Task: estimate the r2SCAN+U result for AgF₇KTi (P2₁, monoclinic).
Answer: theoretical least direct gap 0.94 eV

Q: What does r2SCANh give for Ge₂MgP₄Zn (I4̄, tetragonal)?
A: The theoretical least direct gap is 2.15 eV, the density is 3.57 g/cm³ and the energy above competing phases is 16 meV/atom.

Task: estimate the PBE result for Ba₂ClP (R3̄m, rhombohedral).
Answer: theoretical least direct gap 1.28 eV

Task: estimate the HSE06 result for AsCuNa₂ (Cmcm, orthorhombic).
Answer: theoretical least direct gap 1.39 eV

Q: What does r2SCANh give for Cl₆KMgY (P312, trigonal)?
A: The theoretical least direct gap is 6.05 eV and the density is 2.51 g/cm³.

Q: What does HSE06 give for BaAu2SnSe4 (I222)?
A: The theoretical least direct gap is 1.23 eV.

Task: estimate the r2SCAN result for CuK₂O₄Pd₂ (Cm, monoclinic).
Answer: theoretical least direct gap 0.40 eV

Q: What does HSE06 give for SiHTe (R-3)?
A: The theoretical least direct gap is 2.76 eV.

In the lab, LiBeAs (P4/nmm) shows a density of 3.41 g/cm³ (ZrSiS type, single crystal).
Task: estimate the HSEsol result for LiBeAs (P4/nmm).
Answer: theoretical least direct gap 1.90 eV, density 3.57 g/cm³ and energy above competing phases -130 meV/atom

Task: estimate the HSE06 result for RbAgS (I4/mmm).
Answer: theoretical least direct gap 2.94 eV

Q: What does HSE06 give for BaP₄ (P4₂/nmc, tetragonal)?
A: The theoretical least direct gap is 1.96 eV.

Measurements on LiLuMo2O8 (scheelite-type, I41/a) find a band gap of 3.58 eV.
Q: What does r2SCANh give for LiLuMo2O8 (I-4)?
A: The theoretical least direct gap is 4.28 eV, the density is 5.92 g/cm³ and the energy above competing phases is 5 meV/atom.

Task: estimate the r2SCAN result for FLi₇N₂ (R3m, rhombohedral).
Answer: theoretical least direct gap 1.79 eV

Q: What does HSE06+D3 give for I₄PdPt (R32, rhombohedral)?
A: The theoretical least direct gap is 0.57 eV, the theoretical band gap with spin-orbit coupling is 0.57 eV, the density is 6.51 g/cm³ and the energy above competing phases is 120 meV/atom.

Task: estimate the HSE06 result for CsCu₃O₂ (P3̄m1, trigonal).
Answer: theoretical least direct gap 3.00 eV

Task: estimate the r2SCANh result for cadmium selenite (Pnma, orthorhombic).
Answer: theoretical least direct gap 4.73 eV, density 5.88 g/cm³ and energy above competing phases -50 meV/atom

Q: What does r2SCAN give for HgLi₂O₂ (I4/mmm, tetragonal)?
A: The theoretical least direct gap is 1.42 eV.

Q: What does HSE06 give for InLiMg₂S₄ (Pmn2₁, orthorhombic)?
A: The theoretical least direct gap is 3.87 eV.

Task: estimate the HSE06 result for AgBeAlTe3 (Cc).
Answer: theoretical least direct gap 2.75 eV, density 5.27 g/cm³ and energy above competing phases 29 meV/atom

Task: estimate the HSE06 result for Rb2USe4 (I4/mmm).
Answer: theoretical least direct gap 0.91 eV

Q: What does rev-vdW-DF2 give for thallium(I) hydroxide (P3m1, trigonal)?
A: The theoretical least direct gap is 2.61 eV.

Experimentally, TiO2 (anatase, I41/amd) has a smallest direct gap of 3.5 eV.
Task: estimate the HSE06 result for ramsdellite TiO2 (Pnma).
Answer: theoretical least direct gap 4.28 eV

Q: What does HSE06 give for LaScSe3 (Pnma)?
A: The theoretical least direct gap is 2.25 eV, the density is 5.41 g/cm³ and the energy above competing phases is -15 meV/atom.

Q: What does HSEsol give for Be₂Pt₂S₅Zn (Imm2, orthorhombic)?
A: The theoretical least direct gap is 2.52 eV, the density is 6.29 g/cm³ and the energy above competing phases is 37 meV/atom.

Task: estimate the r2SCAN result for KLiO₆P₂ (C2, monoclinic).
Answer: theoretical least direct gap 6.47 eV

Task: estimate the HSE06 result for W2TeSeS2 (Pmn21).
Answer: theoretical least direct gap 1.76 eV

Q: What does r2SCAN give for Cs₂LiMnO₄ (Cmc2₁, orthorhombic)?
A: The theoretical least direct gap is 2.09 eV.

Task: estimate the HSE06 result for IScTe (Pmmn, orthorhombic).
Answer: theoretical least direct gap 1.44 eV

Q: What does r2SCAN0 give for tetragonal Ruddlesden-Popper Sr3Hf2O7 (I4/mmm)?
A: The theoretical least direct gap is 6.65 eV, the density is 6.97 g/cm³ and the energy above competing phases is 28 meV/atom.

Q: What does HSE06 give for AgAuF₆ (P2₁/c, monoclinic)?
A: The theoretical least direct gap is 1.62 eV and the theoretical band gap with spin-orbit coupling is 1.48 eV.

Q: What does HSE06 give for CsNdO₂ (P6₃/mmc, hexagonal) (remark: 4f levels left out)?
A: The theoretical least direct gap is 4.28 eV.

Experiment gives SiB3 (Imma) a band gap of 2.0 eV (diffuse reflectance).
Task: estimate the HSE06 result for silicon triboride (P2/m, monoclinic).
Answer: theoretical least direct gap 2.24 eV